Simulation summary

- LuCu2Se2I (space group R-3m): HSE06 computed least direct gap 2.12 eV, density 6.32 g/cm³, energy above competing phases 100 meV/atom
- CaSnP2Se6 (space group R3): HSE06 computed least direct gap 2.39 eV
- KLiSiF6 (space group P312): HSE06 computed least direct gap 9.92 eV
- LiCa2Zn2P3 (space group P6_3/mmc): HSE06 computed least direct gap 1.65 eV, density 3.35 g/cm³, energy above competing phases 17 meV/atom
- Ag5Cu3S4 (space group R-3m): HSE06 computed least direct gap 1.30 eV
- K2CeF6 (space group P-62m): HSE06 computed least direct gap 4.44 eV
- Ca2Mn4As3P (space group C2/m): HSE06 computed least direct gap 0.87 eV
- Ra2SrCl6 (space group Immm): r²SCAN+rVV10 computed least direct gap 5.72 eV
- (C4H5O2N3)(NH3) (space group P1): HSE06+D3 computed least direct gap 3.75 eV, density 1.48 g/cm³, energy above competing phases 99 meV/atom
- Cs2CoO3 (space group Cmcm): r²SCAN+U computed least direct gap 1.79 eV
- Y2CBr2 (space group P-3m1): HSE06 computed least direct gap 1.64 eV
- ZrSCl6 (space group P-1): HSE06 computed least direct gap 3.90 eV
- LuSeCl (space group Pbcn): r²SCAN+D4 computed least direct gap 2.78 eV
- KN3 (space group C2/m): HSE06 computed least direct gap 5.58 eV
- BiNbO4 (space group Cmc2_1): HSE06 computed least direct gap 3.98 eV, computed band gap with spin-orbit coupling 3.54 eV, density 7.25 g/cm³, energy above competing phases 27 meV/atom [experiment: BiNbO4 (P-1): band gap = 3.36 eV (powder, diffuse reflectance); BiNbO4 (Pnna): band gap = 3.08 eV (powder, diffuse reflectance); BiNbO4 (phase not stated): density = 7.297 g/cm³ (from XRD lattice parameters)]
- AlF3 (space group Imma): r2SCAN computed least direct gap 8.95 eV [experiment: AlF3 (R-3c): band gap = 11.0 eV (approximate value)]
- Zn(OH)F (space group Pnma): HSE06 computed least direct gap 4.87 eV
- Li2Br3(ClO4) (space group P2): HSE06 computed least direct gap 3.47 eV
- SnHPO3·H2O (space group P1): HSE06 computed least direct gap 5.53 eV
- KSbO2 (space group C2/c): HSE06 computed least direct gap 2.82 eV
- Sr2CuSbI2 (space group R3m): HSE06 computed least direct gap 1.95 eV
- PbY2I2 (space group P-3m1): HSE06 computed least direct gap 0.92 eV
- Ba3GeSi2O9 (space group C2/c): HSE06 computed least direct gap 5.93 eV
- Cs2HgI4 (space group P2_1/m): HSE06 computed least direct gap 2.83 eV